compound; space group; system; method; remark; result; lab value
LaBiAl2O6; I-42m, #121; -; SevenNet-0+D3(BJ) (machine-learned potential); -; frequency of the lowest Γ-point optical mode (negative values denote imaginary frequencies) -130.6 cm-1; -
Hg; P6/mmm, #191; -; DFT-r2SCAN; doubtful; average DOS within approximately ±0.2 eV of the Fermi level 0.150 states/eV per atom; -
Ge2Ga2Se5; P-3m1, #164; at 4 GPa; rev-vdW-DF2; -; ΔV/V -7.031 %; -
CoAgAl2; P4/mmm; -2.4% biaxial strain in the (001) plane; DFT-PBEsol; without LO-TO splitting; highest phonon wavenumber at q = 0 (without LO–TO splitting) 338 cm-1; -
In3Ga2Sb5; Cm; +2.4% uniaxial strain along [100]; DFT-r2SCAN; -; "lattice parameter a 15.32 Å; b-axis length 4.503 Å; lattice parameter c 11.10 Å; crystal density 5.489 g/cm3; mean nearest-neighbour distance 2.741 Å; minimum first-shell distance around Ga 2.673 Å"; -
IrCo2; C2/m, #12; -; DFT-PBE; -; volume per atom 12 Å3/atom; -
Nb2Mo2Ge3Si5; Amm2; -; optB88-vdW; -; volume per atom 15 Å3/atom; -
CoNi3Si8; Cmmm, #65; +2% uniaxial strain along [001]; DFT-r2SCAN; -; computed band gap 0.0 eV; -
Rb3Ge3Br2ClI6; Cm, #8; -1.5% biaxial strain in the (001) plane; DFT-PBEsol; -; computed direct gap E_g,dir 0.562 eV; -
Ge3N4; P31c; -; HSE06@PBE; -; computed direct gap E_g,dir 3.437 eV; -
MgCr4Se8; R3m; on the lattice of MgCr4S8; DFT-PBE; -; total magnetic moment per atom 0.8 μB per atom; -
InB3N2P2; Pmm2, #25; -; PET-OMAD-S+D3(BJ) (machine-learned potential); -; E_f 0.2 eV per atom; -
Fe2MnNi; P2/m, #10; -; DFT (LDA); -; "average DOS within approximately ±0.2 eV of the Fermi level 1.456 states/eV per atom; ⟨v_F⟩ 2.443 10⁵ m/s; spin polarization near E_F 5.56 %; highest spin magnetic moment among all atomic sites 1.228 μ_B"; -
Ti2CrN3; P-3m1, #164; -; DFT-r2SCAN; -; "average DOS within approximately ±0.2 eV of the Fermi level 0.405 states/eV per atom; spin polarization near E_F 4.58 %; highest spin magnetic moment among all atomic sites 2.487 μ_B"; -
NiZnNBr; R3m, #160; -; DFT-r2SCAN; not the ground state; total magnetic moment per atom 0.5 μB per atom; -
Ta3V2Rh5B5; Pmmn, #59; -; DFT-PBE; -; "lattice parameter a 3.320 Å; b-axis length 17.48 Å; lattice parameter c 6.169 Å"; -
Y3Sc4AlN8; Pmmm, #47; -; DFT-PBEsol; -; "isotropic shear modulus μ (Hill approximation) 136.3 GPa; VRH-averaged elastic modulus E 330.7 GPa"; -
Mn3S2Se; I-4m2, #119; -2.4% biaxial strain in the (001) plane; DFT (LDA); not the ground state; total magnetic moment per atom 2.5 μB per atom; -
SnGeBi4Te8; -; sheet; DFT-PBE; -; VBM depth below vacuum 5.0 eV; -
CeAg2P2; P4/nmm, #129; -; revPBE; -; highest spin magnetic moment among all atomic sites 0.781 μ_B; -
NdGaO3; Pm-3m, #221; -; revPBE; -; "average DOS within approximately ±0.2 eV of the Fermi level 1.462 states/eV per atom; spin polarization near E_F 90.56 %; highest spin magnetic moment among all atomic sites 3.300 μ_B"; NdGaO3 (Pnma): ordered moment 1.1 μB (for Nd, powder neutron diffraction)
Cr6Zn6B; Fd-3m, #227; -; DFT-PBE; -; highest spin magnetic moment among all atomic sites 2.650 μ_B; -
Ag3Cu3Sn2; Pmm2, #25; -; PBEsol+D3; -; computed band gap 0.0 eV; -
TaMo2N3; P-3m1, #164; +1.5% biaxial strain in the (10-10) plane, other dimensions held; DFT-PBEsol; -; "mean nearest-neighbour distance 2.193 Å; minimum first-shell distance around Ta 2.209 Å; distance from tantalum to the furthest atom in its first coordination sphere 2.220 Å"; -